Calculated properties

crystal, space group, system, measured, functional, remark, result
trirutile magnesium antimonate, -, "(100)-oriented surface, 7.0 Å thick", -, PBEsol, -, surface energy 1.3 J/m²
In2ScAlN4, P2/m, -, -, PBE, -, bulk modulus 186 GPa
Au1 In1 Sn1, R-3m, "(0001)-oriented surface, 22.9 Å thick", -, r2SCAN, -, surface energy 0.4 J/m²
Ta2W3Mo2, Fmm2, "Nb substituting for W (next to 4 Mo and 4 W), 16.7% Nb", -, LDA, -, density of states within about 0.4 eV of the Fermi level 0.557 states/eV per atom
tin dioxide, P3_221, "(0001)-oriented surface, 10.4 Å thick", SnO2 (P42/mnm): electron affinity 4.8 eV, PBE, -, electron affinity 5.6 eV
hafnium monosilicide, P6_3/mmc, "(11-20)-oriented surface, 3.7 Å thick", -, PBEsol, -, work function 4.8 eV
titanium monosilicide, Cmmm, "(010)-oriented surface, 8.3 Å thick", -, r2SCAN+rVV10, -, density of states within about 0.2 eV of the Fermi level 0.752 states/eV per atom
C40 chromium disilicide, -, -, volume 12.02 Å³/atom (diffraction), optB86b-vdW, -, volume 12 Å³ per atom
Ta3NbP4, C2, -, -, r2SCAN, -, formation energy -1.0 eV per atom
Cl2 K1 Tl1, P-3m1, "(10-10)-oriented surface, 7.5 Å thick", -, LDA, doubtful: it includes the strain energy of another functional's geometry, surface energy 0.2 J/m²
Nb1 Sc1 Si2, Pmc2_1, "(010)-oriented surface, 15.6 Å thick", -, PBE, -, work function 3.7 eV
InGaAlN3, P21, -, -, PBEsol, -, volume 12 Å³ per atom
Ti2CN, Pmmn, "O substituting for N, 1 in 8", -, r2SCAN, -, lattice constant a 3.026 Å; lattice constant b 4.271 Å; lattice constant c 6.076 Å; mean distance from the doped site to its 6 nearest neighbours 2.213 Å; change in volume per atom 0.227 %
B1 strontium telluride, -, "iodine substituting for tellurium, site fraction 1/16", -, PBEsol, doubtful, net spin moment of the cell 0.006 μB; largest spin moment on one atom 0.000 μB
α-rubidium tetrafluoroaluminate, P4/mbm, "(100)-oriented surface, 10.4 Å thick", -, PBEsol, doubtful: it includes the strain energy of another functional's geometry, surface energy 0.5 J/m²
ordered SnS1.5Te0.5, Imm2, -, -, PBE, -, volume 27 Å³ per atom
Cd1 Lu2 S4, I4_1/amd, "neutral antisite sulfur on the cadmium sublattice, 28-atom cell, chemical potentials of the pure elements", -, PET-MAD-S 1.6 (machine-learned potential), -, formation energy 3.6 eV
willemite-II silicon nitride, I-43d, "gallium substituting for silicon, site fraction 1/12", -, PBEsol, doubtful: it includes the strain energy of another functional's geometry, substitution energy 3.2 eV
As3 In5 N2, R3m, "(11-20)-oriented surface, 7.9 Å thick", -, PBEsol, -, ionization energy 4.9 eV
α-B, R-3m, "(0001) surface, 12.5 Å film", "B (phase not stated): work function 4.45 eV (relatively uncertain, thermionic emission)", LDA, -, work function 4.9 eV
alpha-Na2MgPb, -, "(10-10)-oriented surface, 17.8 Å thick", "bulk Na2MgPb (P63/mmc): band gap 0 eV (metallic, no gap)", TPSS, -, calculated band gap 0.0 eV
D023 hafnium trialuminide, I4/mmm, "zirconium substituting for hafnium, doped with 12.5% zirconium", -, PBE, -, lattice constant a 3.998 Å; lattice constant c 17.24 Å; mean distance from the doped site to its 12 nearest neighbours 2.910 Å; change in volume per atom 0.217 %
ordered Ta0.25Nb0.75P, Pmm2, "zirconium substituting for niobium (site 3 of 3), -1.2% biaxial strain in the (010) plane ({100} in the parent tetragonal cell), 1/12 doping", -, PBEsol, -, substitution energy -0.1 eV
dicalcium silicide, Fm-3m, "(111)-oriented surface, 8.3 Å thick", "bulk Ca2Si (Pnma): band gap 0.9 eV (298 K, from conductivity slope or optical absorption edge, not stated which)", HSE06@PBE, -, calculated smallest direct gap 1.533 eV
ordered ScTa0.5Nb0.5O4, P2, -, -, RPBE, -, volume 12 Å³ per atom
ordered AlAs0.75Sb0.25, R3m, "(11-20)-oriented surface, 8.3 Å thick", -, PET-MAD-S 1.6+D3(BJ) (machine-learned potential), -, surface energy 0.9 J/m²
ordered Al0.25Ga0.75As0.25P0.75, R3m, "neutral antisite gallium on the phosphorus sublattice, 32-atom cell, chemical potentials of the pure elements", -, PBE, doubtful: it includes the strain energy of another functional's geometry, formation energy 2.9 eV
Ag1 Bi1 P2 Se6, P2_1, -, -, optB88-vdW, doubtful, electron effective mass 1.06 electron masses
Ga1 Hf2 Zr1, Pmm2, -, -, PBE, -, density of states within about 0.4 eV of the Fermi level 0.951 states/eV per atom
Al1 Bi1 Ga1 O6 Sc1, R3, -, -, MACE-MPA-0 (machine-learned potential), -, formation energy -2.5 eV per atom
Ge1 Pb1, F-43m, "(110)-oriented surface, 4.6 Å thick", -, PBE, -, electron affinity 4.0 eV
CuInGe2O6, R3, -, -, PBE, -, calculated band gap 0.0 eV